DFT results

half-Heusler NiSbY, +3% [001] uniaxial strain, lateral dimensions fixed
functional: r2SCAN
calculated direct gap E_g,dir: 1.306 eV

cubic zinc sulfide, external pressure of 10 GPa
functional: HSE06@PBE
calculated direct gap E_g,dir: 3.954 eV
observed: ZnS (cubic, F-43m) at ambient pressure: band gap 3.67 eV (298 K)

rock-salt sodium fluoride
functional: GW (G₀W₀@PBE)
calculated direct gap E_g,dir: 10.71 eV
observed: band gap 12.0 eV (298 K, approximate value)

zinc-blende ZnSe
functional: GW (G₀W₀@PBE)
calculated direct gap E_g,dir: 2.356 eV
observed: band gap 2.67 eV (300 K, direct)

zinc germanium nitride (R-3m, #166), under biaxial strain of +2.4% in the (0001) plane, other dimensions fixed
functional: HSE06@PBE
calculated direct gap E_g,dir: 1.865 eV
observed: unstrained ZnGeN2 (Pna21): band gap 3.2 eV (powder, diffuse reflectance at room temperature)

C2HfSi (R3m, #160), +2% [0001] uniaxial strain, lateral dimensions fixed
functional: HSE06@PBE
calculated direct gap E_g,dir: 2.098 eV

RbBiS2 (R-3m)
functional: HSE06@PBE
calculated direct gap E_g,dir: 2.433 eV

hexagonal Y2O2S (P-3m1)
functional: HSE06@PBE
calculated direct gap E_g,dir: 4.444 eV